{"compound": "fcc Ni", "experimental value": "ordered moment = 0.6 μB (for Ni, reduced to saturation at 0 K)", "method": "r2SCAN+rVV10", "remark": "doubtful", "max. atomic spin moment ms [μB]": 0.288}
{"compound": "rhombohedral MnGeO3", "space_group": "R3c, no. 161", "system": "(0001) plane strained biaxially by -3.6%, remaining dimensions unchanged", "experimental value": "unstrained MnGeO3 (orthorhombic, Pbca): ordered moment = 4.37 μB (for Mn, 1.1 K, Mn I site)", "method": "LDA", "max. atomic spin moment ms [μB]": 4.677}
{"compound": "tetragonal Ba2VNbO6", "space_group": "P4/mmm, no. 123", "system": "under uniaxial strain of +0.75% in the [001] direction", "method": "MS2", "remark": "doubtful", "max. atomic spin moment ms [μB]": 1.619}
{"compound": "WVS2Te2", "system": "2D form, in-plane strain: +3%, biaxial", "method": "PBEsol", "max. atomic spin moment ms [μB]": 0.000, "E_strained − E_unstrained [meV per atom]": 20.78, "mean in-plane 2D stress (positive = tensile) [N/m]": 3.409}
{"compound": "tetragonal Sr2ZrRuO6", "space_group": "I4/m, no. 87", "system": "under biaxial strain of +3.6% in the (001) plane", "method": "HSE06", "max. atomic spin moment ms [μB]": 1.584}
{"compound": "orthorhombic VSe", "space_group": "Cmcm, no. 63", "method": "optB86b-vdW+U", "max. atomic spin moment ms [μB]": 2.605}
{"compound": "monoclinic NiSnOF5", "space_group": "C2/m, no. 12", "method": "r²SCAN", "max. atomic spin moment ms [μB]": 1.900}
{"compound": "rhombohedral AgCrSe2", "space_group": "R3m, no. 160", "experimental value": "ordered moment = 2.53 μB (hexagonal delafossite-type, polar R3m, for Cr, 1.5 K, neutron powder diffraction)", "method": "PBE+rVV10L+U", "max. atomic spin moment ms [μB]": 3.233}
{"compound": "monoclinic Ti3VO8", "space_group": "Cm, no. 8", "system": "under biaxial strain of -2% in the (001) plane", "method": "LDA", "max. atomic spin moment ms [μB]": 0.941}
{"compound": "tetragonal Zr3Ni4Si6", "space_group": "I4/mmm, no. 139", "method": "PBE", "max. atomic spin moment ms [μB]": 0.000}
{"compound": "tetragonal GdPtBi", "space_group": "P4_2/mmc, no. 131", "experimental value": "GdPtBi (half-Heusler (MgAgAs type), F-43m): ordered moment = 7.6 μB (for Gd, 0 K, neutron powder diffraction)", "method": "PBEsol", "max. atomic spin moment ms [μB]": 6.820}
{"compound": "Li4Fe3WO8", "space_group": "R-3m", "method": "r²SCAN", "max. atomic spin moment ms [μB]": 3.670}
{"compound": "tetragonal Ag2VGeO5", "space_group": "P4/nmm, no. 129", "method": "r²SCAN", "max. atomic spin moment ms [μB]": 1.040}
{"compound": "rhombohedral VAl3O6", "space_group": "R3, no. 146", "method": "r²SCAN", "max. atomic spin moment ms [μB]": 1.838}
{"compound": "rhombohedral InBiFe2O6", "space_group": "R3, no. 146", "method": "revTPSS", "max. atomic spin moment ms [μB]": 3.815}
{"compound": "monoclinic Ca3RuCrO6", "space_group": "C2/c, no. 15", "method": "r²SCAN", "max. atomic spin moment ms [μB]": 3.380}
{"compound": "corundum-type V2O3", "system": "under uniaxial strain of +2% in the [1-100] direction", "experimental value": "unstrained V2O3 (R-3c): ordered moment = 1.2 μB (for V)", "method": "HSE06", "max. atomic spin moment ms [μB]": 1.475}
{"compound": "rhombohedral NiO", "space_group": "R-3m, no. 166", "experimental value": "ordered moment = 1.8 μB (NaCl type, rhombohedrally distorted, for Ni)", "method": "revTPSS", "max. atomic spin moment ms [μB]": 1.417}
{"compound": "rhombohedral Cd3Fe2As3P7", "space_group": "R3m, no. 160", "method": "PBE", "max. atomic spin moment ms [μB]": 2.670}
{"compound": "CrNbF6", "space_group": "I4/mmm", "system": "+1.5% biaxial strain in the (001) plane", "method": "PBE", "max. atomic spin moment ms [μB]": 3.651, "E_strained − E_unstrained [meV per atom]": 4.700, "mean in-plane stress σ∥ (positive = tensile) [GPa]": 3.179}
{"compound": "trigonal MgAgFeF6", "space_group": "P321, no. 150", "method": "PBE+U", "max. atomic spin moment ms [μB]": 4.430}
{"compound": "tetragonal TiTaO4", "space_group": "P-42_1m, no. 113", "system": "under biaxial strain of -2.25% in the (001) plane", "method": "SCAN", "max. atomic spin moment ms [μB]": 0.837}
{"compound": "SrFe2Sn9", "space_group": "P6/mmm", "method": "PBE", "max. atomic spin moment ms [μB]": 2.150}
{"compound": "orthorhombic NaCoCl3", "space_group": "Cmcm, no. 63", "system": "(001) plane strained biaxially by +1.6%, remaining dimensions unchanged", "method": "PBE", "max. atomic spin moment ms [μB]": 2.525, "mean in-plane stress σ∥ (positive = tensile) [GPa]": 1.350}